Calculated properties

InYO3 (Pnma) / DD-r²SCANH / computed energy band gap: 5.3 eV [lab value: InYO3 (P63cm): band gap 3.8 eV (powder, diffuse reflectance edge)]
O1-NiO2 (P-3m1) / HSEsol / computed energy band gap: 2.5 eV
WNbVC3 (I4mm) / SCAN+rVV10 (remark: doubtful: it includes the strain energy of another functional's geometry) / formation energy per atom: -0.3 eV/atom
Li2CdI4 (P-42m) / r²SCAN+D3(BJ)-ATM (remark: without LO-TO splitting) / maximum zone-center phonon frequency (no LO-TO splitting): 311 1/cm
double perovskite YBa2SbO6 / DFT-PBEsol / V/N: 15 Å^3/atom
CrCl3 (R-3c), in the unit cell of MoCl3 / mTASK / maximum site-projected spin moment: 3.304 μ_B [lab value: unstrained CrCl3 (R-3): ordered moment 2.86 μB (single crystal, for Cr, 5.5 K, single-crystal neutron diffraction)]
SrLi4Sb2 (R-3m) / DFT-HSE06 (remark: without LO-TO splitting) / maximum zone-center phonon frequency (no LO-TO splitting): 388 1/cm
CdMg2CaO4 (Cmmm), +3% biaxial strain parallel to (001), zero out-of-plane strain / r²SCAN+D3(BJ)-ATM (remark: without LO-TO splitting) / maximum zone-center phonon frequency (no LO-TO splitting): 550 1/cm
MgCdZnS3 (R3m), +2% uniaxial strain along [11-20], other dimensions held / DFT-r2SCAN (remark: without LO-TO splitting) / maximum zone-center phonon frequency (no LO-TO splitting): 355 1/cm
Al3B2P5 (Imm2) / PBEsol+D3(BJ) / computed direct band gap: 0.535 eV
Al2Co3W (P4/mmm), (001) in-plane biaxial strain of -1.5% / PET-OMat-S (machine-learned potential) / V/N: 12 Å^3/atom
Ca3N2 (P6_3/mmc) / DFT-r2SCAN / incompressibility: 72 GPa
Hf2GeS4Se2 (Cm), -1% strain applied along the [010] axis / HSE06+D3(BJ) / frequency of the lowest Γ-point optical mode (negative values denote imaginary frequencies): 56.00 1/cm
InTi2TaB (P4/mmm) / DFT-r2SCAN / formation energy per atom: -0.3 eV/atom
GeSi3C6 (Cm), at 15 GPa / DFT-r2SCAN / computed energy band gap: 0.0 eV
Nb2TaTiN4 (P4mm), in the unit cell of HfTaNb2N4 / PBEsol+DMFT / computed energy band gap: 0.0 eV
GaInPd2 (P4/mmm) / MACE-MPA-0 (machine-learned potential) / frequency of the lowest Γ-point optical mode (negative values denote imaginary frequencies): 62.12 1/cm
AgBi3S6 (P-1), +0.8% uniaxial strain along [010] / DFT-r2SCAN / maximum first-shell bond length around sulfur: 3.055 Å / strain averaged over the two transverse directions: -0.374 %
GaIn3P2Sb2 (R3m) / AM05 (remark: doubtful: it includes the strain energy of another functional's geometry) / formation energy per atom: -0.1 eV/atom
LaIrCuZn (R3m) / MACE-MPA-0 (machine-learned potential) / frequency of the lowest Γ-point optical mode (negative values denote imaginary frequencies): 63.83 1/cm
AlAgIrMg (F-43m) / DFT-r2SCAN / frequency of the lowest Γ-point optical mode (negative values denote imaginary frequencies): 114.9 1/cm / e-ph coupling constant: 0.268 / electronic MFP λ_e (T = 300 K): 19.23 nm
Sn2CaSrTe2S2 (P2/m) / DFT-r2SCAN / directional harmonic mean hole mass ⟨1/m_h*⟩⁻¹: 0.295 m_0 / highest phonon frequency at q = 0 for the cell used in the calculation: 223.5 1/cm
InTl3Ba4Sb4 (Cm) / AK13 (remark: doubtful) / electron band mass: 0.63 m_0
PdTi2Sb3 (P-4m2) / PET-OMAD-S (machine-learned potential) / formation energy per atom: -0.5 eV/atom
TeOF2 (P1) / rVV10 (remark: doubtful) / computed direct band gap: 3.326 eV
TlSbS3 (Cmc2_1) / PET-OMat-S+D3(BJ) (machine-learned potential) / formation energy per atom: -0.2 eV/atom
PoTe3Se8 (P2/m) / PBEsol+D3(BJ)+SOC (remark: doubtful: it includes the strain energy of another functional's geometry) / enthalpy of mixing ΔH_mix from the R-3m end members TeSe2 and PoSe2: 1.464 meV/atom
TeAsBr (P6_3mc), in the unit cell of TeAsCl / r²SCAN+D3(BJ) / computed energy band gap: 1.0 eV
PdAuSrSi2 (I-4m2) / DFT-HSE06 (remark: without LO-TO splitting) / maximum zone-center phonon frequency (no LO-TO splitting): 348 1/cm
Mo3W5 (P-4m2) / EAM (force field) / V/N: 17 Å^3/atom
AlInMgO4 (Imma) / DFT-HSE06 / V/N: 11 Å^3/atom
Ba4PTe2I (I4/mmm) / DFT-r2SCAN / directional harmonic mean hole mass ⟨1/m_h*⟩⁻¹: 0.641 m_0